Computed values

crystal  space group  method  volume [A^3/atom]  measured
BaMgBiH  P4/nmm  MACE-MPA-0 (machine-learned potential)  26.7  -
Fe3Co2NiGe3  Amm2  r2SCAN+rVV10  12.3  -
NiCoPdPt₃Si₆  Pm  PBEsol  13.2  -
Au₂Mg₂Ba₂SiGe₃  C2  r2SCAN  22.9  -
Sn₃In₅Au₄Pd₂  P1  PBEsol  21.9  -
Rh₅IrWV  Amm2  MS-B86bl  13.8  -
PtMo₃Se₄Te₄  R3m  PET-MAD-S 1.6 (machine-learned potential)  23.4  -
Zn₁₁Ba₃  Immm  SG4  20.8  -
Pt3Cu4  I4/mmm  MEAM (force field)  13.3  -
WMoO₄F₄  C2/m  rev-vdW-DF2  13.0  -
NiPS  P2₁/c  MACE-MPA-0 (machine-learned potential)  14.7  NiPS (P213): volume 14.16 Å³/atom (diffraction)
rhenium ditelluride  P-1  rVV10  26.8  -
Ge₃C₅  Cm  r2SCAN  10.3  -
TaNb2Ge2  P4/mbm  PBEsol  16.3  -
InScS₂  P6₃/mmc  PBEsol  21.4  -
Au₃Mg₄Ge  C2/m  PBEsol  17.6  -